Calculated properties

Calculations on the (010) surface of TbNiCd (Cmcm) with learned potential, on a structure that it relaxed and DFT didn't yield an adsorption energy of H by a learned potential, which relaxed the structure of -0.18 eV, an adsorption energy of CH3 by a learned potential, which relaxed the structure of 1.10 eV and an adsorption energy of H less that of CH3 by a learned potential, which relaxed the structure of -1.28 eV. Calculations on Ca₂DySi₃ (Cmcm) with r2SCAN yield a density of 3.96 g/cm³ and a states at Fermi level of 0.284 per eV per atom. As measured, YZnAsO (P4/nmm) has a band gap of 1.9 eV (optical). Calculations on YZnAsO (P4/nmm) with HSE06 yield a calculated band gap of 1.81 eV. As measured, ZnAl2Se4 (I-4) has a density of 4.37 g/cm³ (chalcopyrite type). With r2SCAN, we obtain for zinc aluminum selenide (ZnAl₂Se₄) (I4̄) a density of 4.27 g/cm³, an energy above competing phases of -30 meV/atom and a cohesive energy of 3.67 eV/atom. With r2SCAN, we obtain for TiV₂Ru₅Ge₂ (P4/nmm) a formation energy of -0.54 eV per atom. Calculations on aluminum oxybromide (AlOBr) (Pmmn) with r2SCAN+rVV10 yield a formation energy of -2.38 eV per atom. Calculations on Ti₄Bi₂H (I4/mmm) with r2SCAN+rVV10 yield a net magnetic moment of 0.00 μB per atom. In experiments on TiOBr (orthorhombic, Pmmn), the density is 4.24 g/cm³ (X-ray diffraction). With HSE06+D3, we obtain for titanium oxybromide (TiOBr) (Pmmn) a calculated least direct gap of 2.08 eV, a density of 4.40 g/cm³ and an energy above competing phases of -28 meV/atom.